Simulation summary

| Crystal | Symmetry | System | Theory | Remark | Highest optical phonon frequency at Γ [cm⁻¹] | measured |
|---|---|---|---|---|---|---|
| CrW<sub>4</sub> | I4/m, no. 87 | - | DFT (PBEsol) | without LO-TO splitting | 271 | - |
| AgCuSn | I4mm | - | hybrid DFT (HSE06) | without LO-TO splitting | 158 | - |
| CrInO<sub>2</sub> | R-3m, no. 166 | ε<sub>biax</sub> = +1.5% in the (11-20) plane, all other strains zero | DFT (PBEsol) | without LO-TO splitting | 490 | - |
| RuCrZrMo | P4mm, no. 99 | - | hybrid DFT (HSE06) | without LO-TO splitting | 321 | - |
| Tl3BiTe4 | I4/mmm | - | hybrid DFT (HSE06) | without LO-TO splitting | 100 | - |
| NiTeSe<sub>4</sub> | P-1, no. 2 | - | rVV10 | without LO-TO splitting | 228 | - |
| TaAl2W3 | P4/mmm | - | DFT (PBEsol) | without LO-TO splitting | 353 | - |
| MoZn2Al | P4/mmm | +4.5% shear strain between [100] and [001] | HISS | without LO-TO splitting | 344 | - |
| SrLi<sub>2</sub>Na<sub>2</sub>P<sub>2</sub> | R-3m, no. 166 | - | PET-OMAD-S (machine-learned potential) | without LO-TO splitting | 378 | - |
| In2AlGaN3Sb | Cm, monoclinic | at the lattice parameters of In2AlGaN3As | DFT (r2SCAN) | without LO-TO splitting | 667 | - |
| TiV2MoO6 | R3 | - | DFT (PBEsol) | without LO-TO splitting | 628 | - |
| Tl<sub>3</sub>Sr<sub>2</sub>BaS<sub>3</sub>Cl<sub>3</sub> | Cm, no. 8 | (001) in-plane biaxial strain of -1% | DFT (PBEsol) | without LO-TO splitting | 223 | - |
| GeSn6C | P3m1 | +2.4% biaxial strain in the (0001) plane, other dimensions held | DFT (r2SCAN) | without LO-TO splitting | 506 | - |
| GaAu<sub>2</sub>Mn | Fm-3m, no. 225 | - | DFT (PBEsol) | without LO-TO splitting | 171 | - |
| RhNiF<sub>6</sub> | R-3, no. 148 | ε<sub>biax</sub> = +2.4% in the (0001) plane, all other strains zero | DFT (r2SCAN) | without LO-TO splitting | 562 | - |
| GaAl2P2Sb | I-4m2 | at 3 GPa | DFT (r2SCAN) | without LO-TO splitting | 438 | - |
| wolframite-type MoNiO<sub>4</sub> | - | ε<sub>biax</sub> = +2% in the (010) plane, all other strains zero | hybrid DFT (HSE06) | not the ground state; without LO-TO splitting | 874 | unstrained MoNiO4 (P2/c): highest zone-centre phonon 852 cm⁻¹ (polycrystal, 295 K, Raman spectroscopy) |
| SnIn<sub>2</sub>MgN<sub>4</sub> | I-42m, no. 121 | - | DFT (PBEsol) | without LO-TO splitting | 612 | - |
| RhCuMnHf | F-43m, no. 216 | - | DFT (r2SCAN) | without LO-TO splitting | 198 | - |
| CaBa<sub>3</sub>Te<sub>4</sub> | Cmmm, no. 65 | (001) in-plane biaxial strain of -2% | DFT (r2SCAN) | without LO-TO splitting | 155 | - |
| ZnSeO<sub>4</sub> | I4<sub>1</sub>/a, no. 88 | fixed ZnMoO<sub>4</sub> cell | r²SCAN+rVV10 | without LO-TO splitting | 783 | - |
| ZnN6 | P21/c | +1.5% uniaxial strain along [010] | PET-OMAD-S+D3(BJ) (machine-learned potential) | without LO-TO splitting | 2277 | - |
| Cu<sub>4</sub>Hg<sub>4</sub>As<sub>3</sub>P | I4mm, no. 107 | - | PET-OMAD-S (machine-learned potential) | without LO-TO splitting | 284 | - |
| Ag1 Cu2 Fr1 Se2 | C2/m | +2% (010) biaxial strain, out-of-plane dimension fixed | DFT (r2SCAN) | without LO-TO splitting | 323 | - |
| PtHfGe<sub>2</sub> | P4/nmm, no. 129 | - | DFT (PBEsol) | without LO-TO splitting | 216 | - |
| Mn<sub>2</sub>YSiP | I4mm, no. 107 | - | DFT (r2SCAN) | without LO-TO splitting | 388 | - |
| SrIn2O4 | Pnma | +2.4% uniaxial strain along [001], other dimensions held | DFT (PBEsol) | without LO-TO splitting | 553 | - |
| AuCu2VSe4 | P-42m | - | DFT (PBEsol) | without LO-TO splitting | 329 | - |
| SrAuGe | P-6m2 | - | DFT (PBEsol) | doubtful: differences from other cells or methods may come from unequal k-meshes, smearings or other settings; without LO-TO splitting | 178 | - |
| Ag<sub>4</sub>ScY | Cmmm, no. 65 | - | DFT (PBEsol) | without LO-TO splitting | 213 | - |
| InSc<sub>2</sub>LaN<sub>4</sub> | P4/mmm, no. 123 | - | PET-MAD-S 1.6 (machine-learned potential) | without LO-TO splitting | 543 | - |
| AlBN<sub>2</sub> | Pm, no. 6 | under uniaxial strain of -1% in the [100] direction | rVV10 | without LO-TO splitting | 1400 | - |